DFT results

NbInGa (Cmcm) | PBEsol | E_form -0.16 eV/atom
MnGaAl (P4_2/mmc) | SevenNet-l3i5 (machine-learned potential) | Hill shear modulus 53.37 GPa | Hill-averaged Young's modulus 136.3 GPa | second-order elastic constant C11 208.9 GPa | second-order elastic constant C12 24.12 GPa | second-order elastic constant C13 62.15 GPa | second-order elastic constant C33 202.4 GPa
Sr4AsBiO (I4mm) | PBEsol | volume per atom 29.0 A^3/atom
LaAg3Si2 (Cmmm) | PBEsol | average DOS within approximately ±0.2 eV of the Fermi level 0.361 states/eV per atom | Hill shear modulus 39.95 GPa | Hill-averaged Young's modulus 106.1 GPa | free-carrier plasma energy averaged over all directions 5.298 eV | bulk resistivity × MFP, directional mean 13.76 10⁻¹⁶ Ω m² | VRH Poisson's ratio 0.328
Ti2Cr (Cmcm) | HSE06 (remark: doubtful: the cell is unstable against strain in DFT) | bulk modulus 143 GPa
MgZrAuZn (F-43m) | HSE06 | second-order elastic constant C44 66.08 GPa | VRH Poisson's ratio 0.313 | vL (polycrystal) 4.390 km s⁻¹ | vt (polycrystal) 2.288 km s⁻¹ | θD from elastic constants 289.7 K
K3RbMg4Bi4 (I4mm) | PBEsol | Hill shear modulus 13.00 GPa | Hill-averaged Young's modulus 32.31 GPa | highest Gamma-point phonon wavenumber of the calculated cell 247.2 1/cm | RbMgBi–KMgBi mixing energy (P4/nmm endmembers as reference) 1.371 meV per atom | VRH Poisson's ratio 0.242 | vL (polycrystal) 2.858 km s⁻¹
nickel sulphide (R-3m) | LDA | volume per atom 14.7 A^3/atom; vs experiment: NiS (R3m): volume = 13.96 Å³/atom (diffraction)
aluminum orthotantalate (F-43m) | HSE06 (remark: doubtful: it includes the strain energy of another functional's geometry) | E_form -2.99 eV/atom
BaPb2O3 (Immm) | Hartree-Fock+SOC | volume per atom 19.8 A^3/atom
CoIrGe2 (Pmn2_1) | HSE06 (remark: doubtful: it relaxed to a cell whose proportions differ from the given one's by over 8%; without LO-TO splitting) | highest phonon wavenumber at q = 0 (without LO–TO splitting) 319 1/cm
CaPt3Ga4 (P4/mmm) | r²SCAN | E_form -0.79 eV/atom